Simulation summary

Li₂FeO₄ (I4̄2d, no. 122); GGA-PBE; atomic volume: 11.9 Å3/atom
Mn₃Co₆Sn₂As (Cmcm, no. 63); r²SCAN; formation energy: -0.10 eV per atom
Li2MnS3 (C2/m); GGA-PBE; site magnetic moment (max.): 2.73 μB; saturation magnetic polarisation J_s: 0.00 T; lowest energy among non-FM spin configurations, referenced to FM: -17 meV per magnetic atom
ThNiP (P6₃/mmc, no. 194); r²SCAN; theoretical density: 9.69 g/cm^3; energy above the convex hull of competing phases: -48 meV/atom; atomisation energy per atom: 5.96 eV per atom; Fermi-level density of states: 0.77 per eV per atom
MnAuF₆ (I4/mmm, no. 139); r²SCAN; atomic volume: 16.6 Å3/atom
Ni7O8 (Fm-3m), element: Ni; PBEsol+U+V; mean Hubbard parameter U from linear-response calculations: 7.98 eV; average metal–ligand intersite Hubbard V from linear response: 0.81 eV; PBEsol+U+V d-orbital weight at the VBM: 15 %
Li₅MnN₂ (P6/mmm, no. 191); r²SCAN (remark: the magnetic order is undecided); net spin moment: 0.00 μB/atom
Na₂Mn₃S₄ (C222, no. 21); r²SCAN; theoretical density: 2.63 g/cm^3; atomisation energy per atom: 3.81 eV per atom
LiIr (Pm3̄m, no. 221); GGA-PBE; theoretical density: 13.64 g/cm^3; atomisation energy per atom: 4.31 eV per atom; Fermi-level density of states: 0.94 per eV per atom
Ni₂CuAl₅ (R3m, no. 160); r²SCAN; formation energy: -0.46 eV per atom
KAuO₂ (Pmmm, no. 47); r²SCAN+rVV10; atomic volume: 15.4 Å3/atom [experiment: volume 15.75 Å³/atom (diffraction)]
K₄Au₃I (R3̄m, no. 166); r²SCAN; theoretical density: 5.51 g/cm^3; atomisation energy per atom: 2.49 eV per atom